Simulation summary

With r2SCAN, we obtain for Cs2AuAsI6 in P4/mmm a V/N of 41 Å3/atom.

With PBE, we obtain for B1 NdS a V/N of 24 Å3/atom. Experimentally, it has a volume of 23.33 Å³/atom (diffraction).

With r2SCAN, we obtain for HfZr3O8 in Amm2 (+1% biaxial strain in the (010) plane) a hole eff. mass (directional harmonic avg.) of 1.289 m0, a strain energy per atom of 1.736 meV per atom and a mean in-plane stress σ_∥ (positive = tensile) of 2.761 GPa.

Calculations on Ca3Cu2FeO6 in P4/mmm with PBEsol yield a formation energy per atom of -1.9 eV/atom.